DFT results

Crystal	Space group	Case	Theory	Remark	Result	experimental value
TiN2O6	P1	-	r2SCAN+U+rVV10	-	calculated energy gap 1.93 eV	-
PtGa2SiS6	R-3m	-	r2SCAN+rVV10	-	magnetic moment 0.00 μB/atom	-
CdMnGeO4	Pnma	-	r2SCAN+U+rVV10	-	bulk modulus B_0 121 GPa	-
CsZr₃F₁₃	#166	-	HSE06	-	calculated direct band gap 7.93 eV	-
Cr2MnGe	Fm-3m	-	r2SCAN	-	magnetic moment 0.25 μB/atom	-
LaThCo₄B₄	#65	-	r2SCAN	-	calculated energy gap 0.00 eV	-
AcFeO₃	#74	-	r2SCAN	-	maximum on-site magnetic moment 3.79 Bohr magnetons; J_s 0.00 T; energy gain of the FM state over the most stable alternative spin configuration -335 meV per magnetic atom	-
Cu₂AgP₂	#139	-	r2SCAN+rVV10	-	magnetic moment 0.00 μB/atom	-
Ta₆Co₆Si	#166	double counting: fixed, bands: r2scan, kelvin: 600	r2SCAN+DMFT at 600 K with a fixed double counting, paramagnetic	-	paramagnetic DMFT band gap 0.0 eV; mass enhancement m*/m from DFT+DMFT 1.20	-
Rh₂S₃	#148	-	r2SCAN	-	crystallographic density D_x 5.77 g/cm³; decomposition energy (negative if stable) 73 meV per atom; cohesive energy E_c 4.48 eV atom⁻¹	Rh2S3 (Pbcn): density = 6.4 g/cm³ (298 K), cohesive energy = 4.61 eV per atom
CaB3O4(OH)3	P21/c	-	r2SCAN0	-	magnetic moment 0.00 μB/atom	-
LiCuTe	#186	-	HSE06	-	calculated energy gap 1.95 eV	-
MgSO₃·5H₂O	#1	-	HSE06	-	calculated energy gap 6.48 eV	-
LaSnSbO₆	#33	-	r2SCAN+rVV10	-	cell volume per atom 13.1 Å^3/atom	-
Ca2PbSnPo3Te	Pmmm	-	r2SCAN+rVV10	-	cell volume per atom 34.3 Å^3/atom	-
Ba₅CuC₂O₂	#71	-	r2SCAN	-	heat of formation -1.06 eV atom⁻¹	-
BaCuFeO₃	#107	-	r2SCAN+U	-	heat of formation -1.73 eV atom⁻¹	-
TlCu₃Ti₂Te₅	#63	-	r2SCAN	-	bulk modulus B_0 48 GPa	-
Cu₃GeO₅	#2	-	r2SCAN	-	magnetic moment 0.00 μB/atom	-
CoGaTaS₅	#62	-	r2SCAN+rVV10	-	maximum on-site magnetic moment 1.97 Bohr magnetons; J_s 0.00 T; spin polarization ratio at the Fermi energy (absolute value) 0.00 %; energy gain of the FM state over the most stable alternative spin configuration -106 meV per magnetic atom	-
LaVP₂	#57	-	r2SCAN+rVV10	the magnetic order is undecided	magnetic moment 0.00 μB/atom	-
TiMo₄Ga₂	#10	spin-unpolarized	r2SCAN	-	crystallographic density D_x 8.92 g/cm³; cohesive energy E_c 4.92 eV atom⁻¹; total DOS at the Fermi energy 0.601 per eV per atom	-
Bi	#141	-	PBEsol	-	cell volume per atom 32.1 Å^3/atom	Bi (R-3m): volume = 35.38 Å³/atom (diffraction)
Ba2Mn2F11	P32	-	r2SCAN+U	-	cell volume per atom 14.7 Å^3/atom	-
CdGaAlSnP₄	#82	-	r2SCAN	-	magnetic moment 0.00 μB/atom	-
Ba₂V₃MoO₄F₁₇	#1	-	HSE06	-	cell volume per atom 21.2 Å^3/atom	-
Ti₄Te₅	#11	-	r2SCAN+rVV10	-	crystallographic density D_x 6.34 g/cm³; decomposition energy (negative if stable) 10 meV per atom; cohesive energy E_c 4.43 eV atom⁻¹; total DOS at the Fermi energy 0.45 per eV per atom	-
Ba2Zn2Be2Mn2As2Te5	I-4m2	(103) surface	r2SCAN+rVV10	may be polar	surface energy per unit area 0.72 J/m²	-
Tl₂InTaS₅	#87	-	r2SCAN	-	heat of formation -0.78 eV atom⁻¹	-
PbZr₂O₂	#139	-	r2SCAN with the coupling to phonons	-	electronic specific heat coefficient γ calculated with r2SCAN 9.72 mJ/(mol K²)	-
Sc₂Ti₃IrO₁₂	#150	-	r2SCAN+U	-	G 84 GPa; Young modulus 220 GPa	-
Nd₂TiVO₆	#87	-	r2SCAN	4f moments left out	maximum on-site magnetic moment 1.81 Bohr magnetons; J_s 0.00 T; spin polarization ratio at the Fermi energy (absolute value) 0.00 %; energy gain of the FM state over the most stable alternative spin configuration -47.9 meV per magnetic atom	-